Computed values

- 3R-silver gallium oxide: GAM calculated widest gap near the Fermi level 0.738 eV, calculated gap between filled and empty levels 0.738 eV [expt.: band gap 2.5 eV (3-layer polytype, powder, diffuse reflectance)]
- ordered Cd<sub>0.125</sub>Hg<sub>0.5</sub>Zn<sub>0.375</sub>S [P3m1], magnesium dopant on a zinc site (site 3 of 3), 1 out of 9: DSH calculated widest gap near the Fermi level 1.444 eV, calculated gap between filled and empty levels 1.444 eV
- wurtzite cadmium sulfide, iron dopant on a cadmium site, 1 out of 18: DFT-LDA (remark: doubtful: the moment doesn't fit the electron count, so bands are partly filled on this k-mesh) calculated widest gap near the Fermi level 0.944 eV, calculated gap between filled and empty levels 0.000 eV [expt.: undoped CdS (wurtzite, P63mc): band gap 2.42 eV (at Γ)]
- Cs<sub>2</sub>SeF<sub>2</sub>Cl<sub>4</sub> [I4/mmm], neutral chlorine self-interstitial, cell size N<sub>atoms</sub> = 36: HSE06 hybrid DFT (remark: doubtful: the cell, or its vacuum, may be too small for this result) calculated widest gap near the Fermi level 1.245 eV